Simulation summary

| Crystal | Space group | System | Method | Remark | Result | measured |
|---|---|---|---|---|---|---|
| monoclinic SbB2N3 | #12 | - | rev-vdW-DF2 | - | formation energy -0.4 eV/atom | - |
| monoclinic RbKVF5 | #12 | - | r2SCAN | - | largest spin moment on one atom 1.850 μB | - |
| trigonal niobium hemicarbide | #164 | - | PBEsol | - | density of states within about 0.2 eV of the Fermi level 0.479 states/eV per atom | - |
| hexagonal ordered Zr0.5Hf0.5N | #187 | - | PBE | - | lowest optical phonon at the zone centre (negative if imaginary) 149.7 cm⁻¹ | - |
| BiInSe3 | - | 2D sheet, +0.75% biaxial strain in its plane | PBEsol | - | lowest optical phonon at the zone centre (negative if imaginary) 31.48 cm⁻¹ | - |
| bcc elemental tin | #229 | - | PBE+D2 | - | volume 28 Å³/atom | Sn (I41/amd): volume = 27.06 Å³/atom (298 K, diffraction) |
| trigonal ordered Mg0.25Hg0.25Zn0.5S | #156 | - | PBE | doubtful | static dielectric constant 11 | - |
| monoclinic Hf4AgCu | #12 | - | MACE-MPA-0 (machine-learned potential) | - | shear modulus (Hill average) 60.37 GPa; Young's modulus (Hill average) 156.3 GPa | - |
| 4H-carborundum | - | - | Tersoff (force field) | - | volume 10 Å³/atom | SiC (R3m): volume = 10.35 Å³/atom (diffraction) |
| ordered As2S1.5Se1.5 | - | 2D sheet | HSE06@PBE | - | calculated band gap 1.4 eV | - |
| cubic NiMn2Se4 | #227 | -0.75% uniaxial strain along [001] | SevenNet-0 (machine-learned potential) | - | volume 18 Å³/atom | - |
| Mg7ZnO8 | P2/m | +3% biaxial strain in the (010) plane, other dimensions held | PBE | - | lowest optical phonon at the zone centre (negative if imaginary) 112.1 cm⁻¹; mean electronic relative permittivity 3.488; long-wavelength refractive index (mean over directions) 1.868 | - |
| tetragonal ordered SrHf0.5Zr0.5O3 | #123 | - | PBEsol | - | volume 14 Å³/atom | - |
| rhombohedral Pb3Si3N8 | #146 | - | PET-MAD-S 1.6 (machine-learned potential) | - | formation energy 0.1 eV/atom | - |
| rhombohedral ordered Ta0.5Nb0.5C | #166 | - | PBE | - | lattice constant a 3.166 Å; lattice constant c 15.53 Å; density 11.01 g/cm³; mean distance to the nearest neighbour 2.235 Å | - |
| rhombohedral Hf2CH | #166 | - | PBEsol | - | formation energy -0.7 eV/atom | - |
| rhombohedral LaSb2FeO6 | #146 | - | PBEsol | - | magnetic moment 0.5 μB/atom | - |
| HfZr3O8 | Pmm2 | +2.4% biaxial strain in the (100) plane | PBEsol | - | calculated smallest direct gap 4.128 eV | - |
| Y4GaSb | R-3m | - | optB88-vdW | - | density of states within about 0.2 eV of the Fermi level 0.962 states/eV per atom | - |
| CdZnTe2 | R3m | -2.25% biaxial strain in the (0001) plane, other dimensions held | HSE06@PBE | - | calculated band gap 1.8 eV | - |
| monoclinic TiWGe2Si2 | #5 | - | r2SCAN | - | lattice constant a 4.758 Å; lattice constant b 8.595 Å; lattice constant c 4.905 Å; density 8.187 g/cm³; mean distance to the nearest neighbour 2.533 Å; β of the conventional cell 118.8 ° | - |
| NaLiTaNbO6 | C2 | - | PBE | - | volume 13 Å³/atom | - |
| orthorhombic W3GeV5 | #42 | - | r2SCAN | - | density of states within about 0.2 eV of the Fermi level 0.944 states/eV per atom | - |
| tetragonal Sr2ZrMnO6 | #123 | - | PBE | not the ground state; doubtful | density of states within about 0.2 eV of the Fermi level 0.171 states/eV per atom; spin polarisation near the Fermi level 65.12 % | - |